Experimentally, Fe3Pt (Cu3Au (L1_2) type, ordered, Pm-3m) has a saturation moment per atom of 2.2 μB (extrapolated to 0 K, magnetization). Experimentally, Fe3Pt (Pm-3m) has an ordered moment of 2.7 μB (for Fe). We ran r²SCAN on Fe3Pt [Fm-3m] and found that its largest atom-resolved magnetic moment is 3.15 Bohr magnetons, its saturation magnetization is 2.11 T, its magnitude of the spin polarisation P at the Fermi energy is 54 % and its FM stabilisation energy against the most favourable competing order is 192.6 meV per magnetic atom.
We ran r²SCAN on the CoPd5Si2 (0 1 0) surface [P21/m] and found that its specific surface energy is 1.7 J m-2.